{"compound": "Y3Ge7", "space_group": "Cmmm", "system": "biaxially strained by +3.6% in the (001) plane, cell otherwise fixed", "method": "PET-OMat-S (machine-learned potential)", "energy relative to the unstrained cell [meV/atom]": 25.11, "mean in-plane stress, positive in tension [GPa]": 4.956}
{"compound": "Mg3In2Pb3", "space_group": "Immm", "method": "SG4", "density of states within about 0.2 eV of the Fermi level [states/eV per atom]": 0.407}
{"compound": "RuPd5", "space_group": "C2/m", "system": "+1.6% [100] uniaxial strain", "method": "SOGGA", "density of states within about 0.2 eV of the Fermi level [states/eV per atom]": 1.595, "energy relative to the unstrained cell [meV/atom]": 2.648, "uniaxial stress, positive in tension [GPa]": 3.753}
{"compound": "CrPt", "space_group": "Pmma", "system": "biaxially strained by -3% in the (001) plane, cell otherwise fixed", "method": "PBEsol+DMFT", "largest lasting moment of a d shell in the paramagnet [μB]": 1.312, "largest instantaneous moment of a d shell [μB]": 2.519, "mass enhancement of the quasiparticles": 2.199}
{"compound": "Nb2Mn3Mo", "space_group": "R-3m", "method": "SevenNet-0 (machine-learned potential)", "lowest optical phonon at the zone centre (negative if imaginary) [cm⁻¹]": 66.65}
{"compound": "La2NiP", "space_group": "Pnma", "method": "DFT-PBEsol", "elastic Debye temperature [K]": 257.6}
{"compound": "NbZrSe2Te2", "space_group": "Cm", "method": "r²SCAN+D3(BJ)", "formation energy [eV/atom]": -1.0}
{"compound": "UAl3 (uranium trialuminide)", "space_group": "Pm-3m", "system": "+1.5% [001] uniaxial strain", "method": "PBEsol+SOC", "remark": "not the ground state", "density of states within about 0.2 eV of the Fermi level [states/eV per atom]": 1.611, "largest spin moment on one atom [μB]": 1.485, "largest orbital moment on one atom, in size [μB]": 1.582}
{"compound": "Pb3Te2Br2", "space_group": "C2/m", "system": "biaxially strained by +1.5% in the (001) plane, cell otherwise fixed", "method": "DFT-PBEsol", "onset of strong absorption (10 per μm) [eV]": 1.669, "reflectance at 589 nm [%]": 47.79, "refractive index at 589 nm": 4.593, "extinction coefficient at 589 nm": 1.977, "refractive index at 193 nm": 1.190, "extinction coefficient at 193 nm": 1.227}
{"compound": "Rb3OsO4", "space_group": "I4/mmm", "method": "SCAN+rVV10", "remark": "doubtful: it includes the strain energy of another functional's geometry", "formation energy [eV/atom]": -1.5}
{"compound": "C26H16Te2", "space_group": "P21/c", "method": "r²SCAN+D3(BJ)+SOC", "remark": "doubtful: it includes the strain energy of another functional's geometry", "formation energy [eV/atom]": 0.0}
{"compound": "Pd7Ni2Sn2Sb", "space_group": "P-3m1", "system": "P = 12 GPa", "method": "DFT-r2SCAN", "volume [Å³/atom]": 15}
{"compound": "MoFeGa", "space_group": "I4mm", "method": "PET-OMat-S (machine-learned potential)", "remark": "without LO-TO splitting", "highest zone-center phonon [cm-1]": 256}
{"compound": "Nb2O5 (niobium pentoxide)", "space_group": "P-1", "system": "P = 8 GPa", "expt.": "Nb2O5 (phase not stated): band gap = 3.4 eV (n-type)", "method": "rev-vdW-DF2", "computed band gap [eV]": 2.2}
{"compound": "SnMgS2", "space_group": "R-3m", "system": "P = 1.5 GPa", "method": "r²SCAN+rVV10", "computed band gap [eV]": 0.6}
{"compound": "TlVF8", "space_group": "Amm2", "system": "-1% [001] uniaxial strain", "method": "G0W0+BSE", "binding energy of the lowest direct exciton [eV]": 2.440, "energy of the lowest bright exciton [eV]": 3.607}
{"compound": "CsScMnI6", "space_group": "P312", "system": "-1.5% biaxial strain parallel to (0001)", "method": "DFT-HSE06", "magnetic moment [μB/atom]": 0.6}
{"compound": "HfSn2S6", "system": "two-dimensional crystal, biaxially strained in plane by +4.8%", "method": "DFT-r2SCAN", "remark": "doubtful", "hole mass (harmonic mean over directions) [m_e]": 1.505}
{"compound": "Ag2GeS3", "space_group": "Cmc21", "system": "+1.6% biaxial strain parallel to (100)", "expt.": "unstrained Ag2GeS3 (Cmc21): smallest direct gap = 2.13 eV (powder, UV-vis diffuse reflectance)", "method": "GW (G0W0 from r²SCAN)", "computed smallest direct gap [eV]": 1.737}
{"compound": "Sr4Pd3Sn", "space_group": "Pmm2", "system": "with the lattice vectors of Sr4Ag3Sn", "method": "DFT (LDA)", "density of states within about 0.2 eV of the Fermi level [states/eV per atom]": 0.543}
{"compound": "ZrPd3Si5", "space_group": "Imm2", "method": "MACE-MPA-0 (machine-learned potential)", "volume [Å³/atom]": 17}
{"compound": "C12H10Br2CdN2O4", "space_group": "P-1", "system": "on the lattice of C12H10Cl2CdN2O4", "method": "rVV10", "remark": "doubtful", "hole mass (harmonic mean over directions) [m_e]": 1.285}
{"compound": "LiAg2SbSe4", "space_group": "I-4", "method": "DFT-r2SCAN", "formation energy [eV/atom]": -0.4}
{"compound": "karrooite (MgTi2O5)", "space_group": "Cmcm", "system": "+5.4% shear strain between [010] and [100]", "method": "GFN1-xTB (tight binding)", "remark": "doubtful", "electron effective mass [m_e]": 2.28}